Crystal	Symmetry	Case	experiment	Method	Remark	Result
ordered Sn0.25Ge0.375Si0.375	#1	-	-	GGA-PBE	-	density of electronic states g(E) within roughly 0.4 eV on either side of the Fermi level 0.066 states/eV per atom
MnP-type NiSi	-	(110)-oriented surface, 8.4 Å film	-	GGA-PBEsol	-	density of electronic states g(E) within roughly 0.2 eV on either side of the Fermi level 0.338 states/eV per atom
PbGe	F-43m	-	-	WC	-	density of electronic states g(E) within roughly 0.2 eV on either side of the Fermi level 0.197 states/eV per atom; average Fermi velocity 8.109 10⁵ m/s
MgZn2Te3	-	(100) film, about 11 Å thick ({110} on the underlying cubic axes), with Se for the outermost Te	-	PBE+D4	-	computed min. direct gap 1.611 eV
wurtzite BN	-	(11-20)-oriented surface, 7.7 Å film	BN (hexagonal (layered), P63/mmc): smallest direct gap 6.42 eV (film, 300 K, photocurrent excitation spectroscopy)	LDA	-	computed min. direct gap 4.098 eV
ZrWSi	P31m	-	-	r²SCAN	-	cell length a 7.046 angstrom; unit cell dimension c 3.508 angstrom
PbSi3C4	#156	(11-20)-oriented surface, 4.8 Å film	-	GGA-PBEsol	-	average nearest-neighbour interatomic distance 1.848 angstrom; height difference between the highest and lowest nuclei in the film 4.259 angstrom; closest atom–atom distance 1.660 angstrom
ReSTe	#216	(001)-oriented surface, 10.0 Å film	-	GGA-PBE	doubtful: it includes the strain energy of another functional's geometry	surface energy γ 0.56 J/m2
ordered Mg2Si0.25Ge0.75	#221	-	-	PET-OMat-S (machine-learned potential)	-	volume per atom 21.8 Å3/atom
MgTa2O6	#136	(100)-oriented surface, 7.1 Å film	-	LDA	-	ionization potential 8.27 eV
Pb5S3Te2	R-3m	-	-	MACE-MPA-0 (machine-learned potential)	without LO-TO splitting	top zone-centre optical mode 237 cm-1
MnFe	#123	(110)-oriented surface, 10.3 Å film	-	GGA-PBEsol	doubtful	WF 4.87 eV